First-principles data

| crystal | space group | system | functional | remark | formation energy [eV/atom] | measured |
|---|---|---|---|---|---|---|
| Sn$_4$Se$_5$S$_3$ | Cm, No. 8 | 2D sheet, 1 layer thick | SCAN | doubtful: it includes the strain energy of another functional's geometry | -0.37 | - |
| Cd$_3$MgZn$_2$O$_6$ | P31m, No. 157 | - | DFT-r2SCAN | - | -1.56 | - |
| m-zirconium(IV) oxide | - | - | LAK | doubtful: it includes the strain energy of another functional's geometry | -3.81 | formation enthalpy -1100 kJ/mol (monoclinic, 298 K) |
| Sr$_2$Pd$_2$In | C2/c, No. 15 | - | DFT-r2SCAN | - | -0.71 | - |
| WMoTe$_2$Se$_2$ | - | 2D sheet | PET-OMAD-S (machine-learned potential) | - | -0.38 | - |
| PdTa2S3Te2Se | - | sheet | DFT-PBE | - | -0.64 | - |
| Zr$_2$GeSi$_3$O$_{12}$ | P2, No. 3 | - | DFT-r2SCAN | - | -2.96 | - |
| beta-diplatinum silicide | - | - | SevenNet-0 (machine-learned potential) | - | -0.62 | Pt2Si (I4/mmm): formation enthalpy -213 kJ/mol (298 K) |
| Ba3Sr | Fm-3m | - | DFT-PBE | - | 0.01 | - |
| Hf2ZrTi2N5 | I4/mmm | - | DFT-PBEsol | - | -1.92 | - |
| kyanite (Al$_2$SiO$_5$) | - | - | DFT (LDA) | doubtful: it includes the strain energy of another functional's geometry | -3.28 | formation enthalpy -3.361 eV/atom (kyanite, 298 K) |
| ZnTiO2Cl2 | Pmm2 | sheet, 1 layer | MACE-MPA-0+D3(BJ) (machine-learned potential) | - | -2.10 | - |
| SrPbZrTiO$_6$ | I$\bar{4}$, No. 82 | - | revPBE | doubtful: it includes the strain energy of another functional's geometry | -2.72 | - |
| Co$_2$NiSn$_2$S$_2$ | C2/m, No. 12 | - | DFT-PBE | doubtful: it includes the strain energy of another functional's geometry | -0.32 | - |
| Co$_3$NiCu$_2$ | C2/m, No. 12 | - | DFT-PBEsol | doubtful: it includes the strain energy of another functional's geometry | 0.14 | - |
| Cr2Si2TeS5 | - | sheet | DFT-PBE | not the ground state | -0.53 | - |
| Ti$_3$AlO$_6$ | R3, No. 146 | - | DFT-PBEsol | - | -2.96 | - |
| Hf3ZrNi7Ge6 | R-3m | - | DFT-r2SCAN | doubtful: it includes the strain energy of another functional's geometry | -0.59 | - |
| Ag$_3$Li$_2$Cd | P$\bar{3}$m1, No. 164 | - | PBE+D3(BJ) | doubtful: it includes the strain energy of another functional's geometry | -0.22 | - |
| ZrTi$_3$N$_4$ | Cmmm, No. 65 | - | DFT-r2SCAN | - | -1.93 | - |
| Sc$_5$GaN$_6$ | P$\bar{6}$2m, No. 189 | - | DFT-PBEsol | - | -1.64 | - |
| palladium ditelluride (PdTe$_2$) | P$\bar{3}$m1, No. 164 | - | WC | doubtful: it includes the strain energy of another functional's geometry | -0.29 | formation enthalpy -75.75 kJ/mol, or -0.2617 eV/atom (298.15 K, solution calorimetry) |
| C14 TaMn$_2$ | - | - | PET-OMat-S (machine-learned potential) | - | -0.27 | formation enthalpy -43.51 kJ/mol, or -0.1503 eV/atom (C14 Laves, MgZn2-type, high-temperature direct synthesis calorimetry) |
| HfSnO$_4$ | I4$_1$/amd, No. 141 | - | DFT-PBE | - | -2.30 | - |